DFT results

Crystal	Symmetry	System	Theory	Remark	Result	observed
Cu₉Zn₂Si₂	No. 217	-	r²SCAN	-	density 8.08 g/cm³; energy above competing phases 65 meV/atom; cohesive energy 3.67 eV/atom; states at Fermi level 0.16 per eV per atom	-
Sc₂(CHN₂)(CH₂O₂N)(OH)₂F₂	No. 1	-	HSE	-	formation energy -1.63 eV/atom	-
cubic hafnium dioxide	No. 225	-	r²SCAN	-	bulk modulus 271 GPa	HfO2 (PbCl2 type, Pnma): bulk modulus = 340 GPa
ScTiO₂(BO₃)	No. 9	-	r²SCAN	-	volume 10.2 Å³/atom	-
Ti₅O₉	No. 2	-	r²SCAN+U	-	formation energy -3.25 eV/atom	formation enthalpy = -4319.5 kJ/mol (298 K)
monoclinic NbTe2	C2/m	-	G0W0@r²SCAN	-	lifetime of electrons at 2 eV by G0W0 5.6 fs; inelastic mean free path of electrons at 2 eV by G0W0 1.1 nm; inelastic mean free path of electrons at 5 eV by G0W0 1.1 nm; lifetime of holes at 2 eV by G0W0 5.6 fs; inelastic mean free path of holes at 2 eV by G0W0 1.8 nm	-
MgWO₄ (magnesium tungsten oxide)	No. 2	-	r²SCAN+U	-	bulk modulus 122 GPa	MgWO4 (P2/c): bulk modulus = 144 GPa (single crystal, high-pressure single-crystal diffraction of Macavei and Schulz)
CaAl₂Si₂	No. 164	gap: HSE06, wavelength: 365, period: 100, width: 30, height: 150	an index that was given by hand	a lower bound, with an index that was given by hand	wire-grid extinction ratio at 365 nm 67.6 dB	-
Sn₉W₄Se₄S₁₉	No. 143	-	HSE06+D3	-	volume 21.8 Å³/atom	-
cubic BaNbO₃	-	-	r²SCAN	-	root-mean-square Fermi velocity 6.82 10⁵ m/s; plasma frequency along a 4.69 eV; plasma frequency along b 4.69 eV; plasma frequency along c 4.69 eV	-
Tl2VO4	P-3m1	-	r²SCAN+U	-	bulk modulus 55 GPa	-
Mg3Sb2	P-3m1	(0001) surface	r²SCAN	-	surface energy 0.41 J/m2	-